First-principles data

PdTe (space group Fm-3m), +1.5% biaxial strain in the (001) plane, other dimensions held | optB88-vdW (remark: without LO-TO splitting) | highest phonon wavenumber at q = 0 (without LO–TO splitting) 134 1/cm
hexagonal CuLiSe (space group P6_3/mmc, #194) | LDA (remark: doubtful: it relaxed to a cell whose proportions differ from the given one's by over 8%; without LO-TO splitting) | highest phonon wavenumber at q = 0 (without LO–TO splitting) 389 1/cm
Sc3As2Se (space group P-3m1) | PET-MAD-S 1.6 (machine-learned potential) (remark: without LO-TO splitting) | highest phonon wavenumber at q = 0 (without LO–TO splitting) 243 1/cm
orthorhombic PbCu2Se2Te (space group Imm2, #44) | PET-MAD-S 1.6 (machine-learned potential) (remark: without LO-TO splitting) | highest phonon wavenumber at q = 0 (without LO–TO splitting) 201 1/cm
tetragonal AlIr5 (space group P4/mmm, #123) | r²SCAN (remark: without LO-TO splitting) | highest phonon wavenumber at q = 0 (without LO–TO splitting) 339 1/cm
orthorhombic Al2Cu2AgNi3 (space group Pmmm, #47) | MACE-MPA-0 (machine-learned potential) (remark: without LO-TO splitting) | highest phonon wavenumber at q = 0 (without LO–TO splitting) 293 1/cm
monoclinic GaAl2Ru6B6 (space group C2/m, #12) | SevenNet-0 (machine-learned potential) (remark: doubtful: it relaxed to a cell whose proportions differ from the given one's by over 8%; without LO-TO splitting) | highest phonon wavenumber at q = 0 (without LO–TO splitting) 580 1/cm
CuPtO3 (space group R-3) | MACE-MPA-0 (machine-learned potential) (remark: without LO-TO splitting) | highest phonon wavenumber at q = 0 (without LO–TO splitting) 541 1/cm
orthorhombic Ni3Pt2CoFe2 (space group Pmmm, #47) | MACE-MPA-0 (machine-learned potential) (remark: without LO-TO splitting) | highest phonon wavenumber at q = 0 (without LO–TO splitting) 237 1/cm
PbCuO2 (space group Cmmm) | vdW-DF-cx (remark: without LO-TO splitting) | highest phonon wavenumber at q = 0 (without LO–TO splitting) 486 1/cm
orthorhombic Ni2W3Ta (space group Cmmm, #65) | PBEsol (remark: without LO-TO splitting) | highest phonon wavenumber at q = 0 (without LO–TO splitting) 245 1/cm
orthorhombic InFe2Y2 (space group Cmmm, #65) | HSE06 (remark: without LO-TO splitting) | highest phonon wavenumber at q = 0 (without LO–TO splitting) 362 1/cm
tetragonal Ni3PtGe2 (space group P4mm, #99) | PET-OMat-S (machine-learned potential) (remark: without LO-TO splitting) | highest phonon wavenumber at q = 0 (without LO–TO splitting) 299 1/cm
hexagonal Rh6YGe4 (space group P-6m2, #187) | SevenNet-0 (machine-learned potential) (remark: without LO-TO splitting) | highest phonon wavenumber at q = 0 (without LO–TO splitting) 241 1/cm
TiMoN2 (space group Pmm2) | PET-MAD-S 1.6 (machine-learned potential) (remark: without LO-TO splitting) | highest phonon wavenumber at q = 0 (without LO–TO splitting) 590 1/cm
Hf2PdNiSi4 (space group Pm) | PET-OMat-S (machine-learned potential) (remark: without LO-TO splitting) | highest phonon wavenumber at q = 0 (without LO–TO splitting) 361 1/cm
orthorhombic MnYGe2 (space group Cmcm, #63) | MACE-MPA-0 (machine-learned potential) (remark: not the ground state; without LO-TO splitting) | highest phonon wavenumber at q = 0 (without LO–TO splitting) 259 1/cm
Mn2FeMoO6 (space group R3) | MACE-MPA-0 (machine-learned potential) (remark: without LO-TO splitting) | highest phonon wavenumber at q = 0 (without LO–TO splitting) 557 1/cm
B2 TiCu (space group Pm-3m) | MACE-MPA-0 (machine-learned potential) (remark: without LO-TO splitting) | highest phonon wavenumber at q = 0 (without LO–TO splitting) 180 1/cm
tetragonal PdRu2Co (space group P4/mmm, #123) | PBEsol (remark: without LO-TO splitting) | highest phonon wavenumber at q = 0 (without LO–TO splitting) 238 1/cm
cubic MoTa2Ti (space group F-43m, #216) | PET-OMat-S (machine-learned potential) (remark: without LO-TO splitting) | highest phonon wavenumber at q = 0 (without LO–TO splitting) 213 1/cm
Sn2BO3Br (space group P321) | AM05 (remark: without LO-TO splitting) | highest phonon wavenumber at q = 0 (without LO–TO splitting) 1208 1/cm
tetragonal SnNiPt2 (space group P4/mmm, #123) | GAM (remark: without LO-TO splitting) | highest phonon wavenumber at q = 0 (without LO–TO splitting) 209 1/cm
cubic Li7Co (space group Fm-3m, #225) | PBEsol (remark: not the ground state; without LO-TO splitting) | highest phonon wavenumber at q = 0 (without LO–TO splitting) 446 1/cm
C10H16N2O2 (space group P-1), at 0.5 GPa | r2SCAN+D3(BJ) (remark: doubtful: the cell may not be fully relaxed; without LO-TO splitting) | highest phonon wavenumber at q = 0 (without LO–TO splitting) 3453 1/cm
tetragonal CuLu2O4 (space group I4/mmm, #139) | MACE-MPA-0 (machine-learned potential) (remark: without LO-TO splitting) | highest phonon wavenumber at q = 0 (without LO–TO splitting) 631 1/cm
trigonal TlMgO6Cl (space group P312, #149) | SevenNet-0 (machine-learned potential) (remark: without LO-TO splitting) | highest phonon wavenumber at q = 0 (without LO–TO splitting) 600 1/cm
monoclinic ordered SrMg0.5Cd1.5 (space group Cm, #8) | PBEsol (remark: without LO-TO splitting) | highest phonon wavenumber at q = 0 (without LO–TO splitting) 208 1/cm
cubic PtCoMnMg (space group F-43m, #216) | MACE-MPA-0 (machine-learned potential) (remark: without LO-TO splitting) | highest phonon wavenumber at q = 0 (without LO–TO splitting) 327 1/cm
tetragonal Ni6CrY (space group P4/mmm, #123) | PBEsol (remark: without LO-TO splitting) | highest phonon wavenumber at q = 0 (without LO–TO splitting) 289 1/cm
tetragonal Ga2CuNaTe4 (space group I-42m, #121) | PET-OMat-S (machine-learned potential) (remark: without LO-TO splitting) | highest phonon wavenumber at q = 0 (without LO–TO splitting) 205 1/cm
orthorhombic SiSe2 (space group Ibam), -3% biaxial strain in the (001) plane | rev-vdW-DF2 (remark: without LO-TO splitting) | highest phonon wavenumber at q = 0 (without LO–TO splitting) 482 1/cm [observed: unstrained SiSe2 (bulk chain structure of edge-sharing tetrahedra, Ibam): highest zone-centre phonon = 515 cm⁻¹ (Raman)]